DFT results

formula & space group & system & functional & result & observed \\
\hline
Li3AlN2 & I-42d & - & r2SCAN meta-GGA & ρ 2.39 g/cm³; formation energy ΔE$_{cp}$ relative to the most competing phases 48 meV per atom; cohesive energy of the solid 3.93 eV/atom & Li3AlN2 (antifluorite type, Ia-3): density 2.33 g/cm³ \\
Ba$_{4}$MnO$_{5}$ & #71 & - & r2SCAN+U & formation energy from the elements -2.7 eV/atom & - \\
LiTlSe$_{2}$ & #122 & - & r2SCAN+rVV10 & ρ 5.73 g/cm³; formation energy ΔE$_{cp}$ relative to the most competing phases 0 meV per atom; cohesive energy of the solid 3.06 eV/atom & - \\
LuIr3 & R-3m & - & DFT (PBE) & magnetic moment per atom 0.0 Bohr magnetons per atom & - \\
MgMn$_{4}$Ni$_{5}$ & #65 & - & r2SCAN+rVV10 & ρ 7.36 g/cm³; formation energy ΔE$_{cp}$ relative to the most competing phases 147 meV per atom; cohesive energy of the solid 4.13 eV/atom; electronic DOS g(E$_{F}$) 0.61 per eV per atom & - \\
low-temperature Mn$_{4}$Al$_{11}$ & - & without spin polarization & r2SCAN meta-GGA & atomic volume 14 Å³/atom & Mn4Al11 (P-1): volume 14.45 Å³/atom (diffraction) \\
WFe$_{4}$Al$_{3}$ & #229 & - & r2SCAN meta-GGA & formation energy from the elements -0.1 eV/atom & - \\
RuBe2 & P-62m & - & r2SCAN meta-GGA & ρ 6.94 g/cm³; cohesive energy of the solid 5.06 eV/atom; electronic DOS g(E$_{F}$) 0.099 per eV per atom & - \\